DFT results

| crystal | space group | theory | equilibrium volume V_0 within the random phase approximation (RPA) [Å³ per atom] | measured |
|---|---|---|---|---|
| Co9Zr2Th | R-3m, #166 | the RPA on the volume (on r2SCAN's orbitals) | 14.04 | - |
| Ca3Ag2Zn2P4 | P-3m1 | the RPA on the volume (on r2SCAN's orbitals) | 20.28 | - |
| WHfLi2O6 | R3, #146 | the RPA on the volume (on r2SCAN's orbitals) | 10.53 | - |
| MgGaF5 | C2221 | the RPA on the volume (on r2SCAN's orbitals) | 10.93 | - |
| Tc2Ge | I4/mmm | the RPA on the volume (on r2SCAN's orbitals) | 13.96 | - |
| Cu3Au-type Ni3Mn | - | the RPA on the volume (on r2SCAN's orbitals) | 11.51 | volume 11.60 Å³/atom (diffraction) |
| antifluorite Na2O | - | the RPA on the volume (on PBEsol's orbitals) | 14.15 | volume 14.25 Å³/atom (diffraction) |
| NbNaO2 | P6_3/mmc, #194 | the RPA on the volume (on PBEsol's orbitals) | 10.89 | volume 11.01 Å³/atom (diffraction) |
| alpha-AlNaO2 | R-3m, #166 | the RPA on the volume (on PBEsol's orbitals) | 9.52 | - |
| Ru3YB2 | P6/mmm, #191 | the RPA on the volume (on r2SCAN's orbitals) | 13.07 | volume 13.13 Å³/atom (diffraction) |
| CuSrLi3N2 | I4_1md, #109 | the RPA on the volume (on r2SCAN's orbitals) | 13.60 | - |
| Co2YB2 | I4/mmm, #139 | the RPA on the volume (on r2SCAN's orbitals) | 11.84 | volume 11.84 Å³/atom (diffraction) |